Simulation summary

Q: What does DFT-PBEsol give for a vanadium-on-Ti substitution in TiFeSi (#189) (1 in 9)?
A: The electronic density of states near the Fermi level (within about 0.4 eV) is 0.666 states/eV per atom, the near-EF spin polarization is 30.74 %, the total spin moment ms of the cell is 7.693 μB and the largest atomic spin magnetic moment is 0.966 μB.

Task: estimate the MS2 result for MnIr5Sn6 (P-62m) (close pair) (remark: doubtful: it includes the strain energy of another functional's geometry).
Answer: pairwise interaction energy ΔE_int (positive = repulsive) 0.308 eV

Task: estimate the TASK result for a neutral Pd-site vacancy (site 1 of 5) in VCrPd14 (#123) (32-atom cell).
Answer: electronic density of states near the Fermi level (within about 0.4 eV) 1.116 states/eV per atom, near-EF spin polarization 38.45 %, total spin moment ms of the cell 7.151 μB and largest atomic spin magnetic moment 3.690 μB

Q: What does hybrid DFT (HSE06) give for the (010) surface of MgBe2Se3 (#9) (17.3 Å film)?
A: The calculated VBM–CBM gap is 3.58 eV.

Q: What does DFT-PBEsol give for a neutral V-on-Nb antisite in TiNbV4 (F-43m) (24-atom cell)?
A: The electronic density of states near the Fermi level (within about 0.4 eV) is 1.634 states/eV per atom.

Q: What does DFT-PBEsol give for the (110) surface of Fe3Al5 (#123) (6.2 Å film)?
A: The electronic density of states near the Fermi level (within about 0.2 eV) is 0.857 states/eV per atom, the near-EF spin polarization is -58.88 % and the largest atomic spin magnetic moment is 1.698 μB.

Q: What does hybrid DFT (HSE06) give for the (11-20) surface of KNCO (#160) (8.3 Å film)?
A: The calculated Eg^dir is 5.559 eV.

Task: estimate the hybrid DFT (HSE06) result for Cd3SSe2 (#9).
Answer: shortest interatomic distance 2.555 angstrom

Task: estimate the DFT (r2SCAN) result for Ag3Te (#194).
Answer: a-axis lattice constant 6.432 angstrom, c lattice constant 4.649 angstrom, volumetric mass density 8.995 g/cm^3, nearest-neighbor distance averaged over all atoms 2.923 angstrom and shortest interatomic distance 2.867 angstrom

Task: estimate the DFT-PBEsol result for an Al-on-Zr substitution (site 2 of 2) in Zr2Ta2WC5 (#8) (1 in 6).
Answer: electronic density of states near the Fermi level (within about 0.4 eV) 0.280 states/eV per atom

Task: estimate the WC result for substitutional Cr in bcc Au (6.25% Cr).
Answer: electronic density of states near the Fermi level (within about 0.4 eV) 0.348 states/eV per atom, near-EF spin polarization 26.76 %, total spin moment ms of the cell 4.066 μB and largest atomic spin magnetic moment 3.566 μB

Task: estimate the r²SCAN+rVV10 result for a 2D sheet of SnBiSbTe4 (#10) (1 layer) (remark: doubtful).
Answer: hole effective mass (harmonic mean over directions) 0.172 m_e

Task: estimate the DFT (r2SCAN) result for the (11-20) surface of CoCu2Al4 (#166) (6.9 Å film).
Answer: electronic density of states near the Fermi level (within about 0.2 eV) 0.468 states/eV per atom, near-EF spin polarization -15.83 % and largest atomic spin magnetic moment 1.666 μB

Q: What does DFT-PBEsol give for the (10-10) surface of ScNiSn (#189) (18.5 Å film)?
A: The work function φ is 3.78 eV.

Task: estimate the TASK result for a Si-on-N substitution (next to 1 Al and 3 Ga) in ordered Ga0.75Al0.25N (#25) (1 in 16) (remark: doubtful).
Answer: calculated largest eigenvalue gap in the neighborhood of the Fermi level 0.862 eV
In experiments on Ga0.75Al0.25N (alloy, P63mc), the band gap is 3.95 eV (film, 106 nm, 300 K, spectroscopic ellipsometry).

Q: What does DFT (r2SCAN) give for the (110) surface of VMo (#227) (17.2 Å film)?
A: The surface energy is 2.90 J/m^2.

Task: estimate the DFT-PBEsol result for the (110) surface of TaCoAl2 (#123) (8.0 Å film).
Answer: electronic density of states near the Fermi level (within about 0.2 eV) 0.596 states/eV per atom, near-EF spin polarization -5.99 % and largest atomic spin magnetic moment 0.580 μB

Task: estimate the SevenNet-0 (machine-learned potential) result for MnRh3Ga2 (#164).
Answer: Voigt–Reuss–Hill shear modulus 26.87 GPa, isotropic Young's modulus in the Voigt–Reuss–Hill (VRH) scheme 76.73 GPa, C11 236.1 GPa, C12 170.5 GPa, C13 130.9 GPa and C33 262.9 GPa

Q: What does DFT (r2SCAN) give for tetragonal YC2 (I4/mmm)?
A: The formation enthalpy is -0.45 eV/atom.
When it is measured, the formation enthalpy is -113 kJ/mol (tetragonal, 298 K).

Task: estimate the rVV10 result for a sheet of BiSBr (P21/m) (3 layers).
Answer: EA 5.25 eV

Q: What does PET-OMat-S (machine-learned potential) give for PdFeTe2 (#164)?
A: The volume per atom is 19.6 Å³ per atom.

Q: What does hybrid DFT (HSE06) give for Mg2Ga (#190) (remark: doubtful)?
A: The electronic density of states near the Fermi level (within about 0.4 eV) is 0.261 states/eV per atom.

Task: estimate the DFT (r2SCAN) result for Y2Al3 (#63).
Answer: a-axis lattice constant 3.637 angstrom, length of lattice vector b 27.43 angstrom, c lattice constant 4.494 angstrom, volumetric mass density 3.833 g/cm^3, nearest-neighbor distance averaged over all atoms 2.823 angstrom and mean separation ⟨d⟩ between aluminum and its 2 closest neighbors 2.629 angstrom

Q: What does DFT-PBEsol give for a W-on-Zr substitution (8-fold site) in Zr5MnSb3 (#193) (1 in 20)?
A: The electronic density of states near the Fermi level (within about 0.4 eV) is 0.773 states/eV per atom.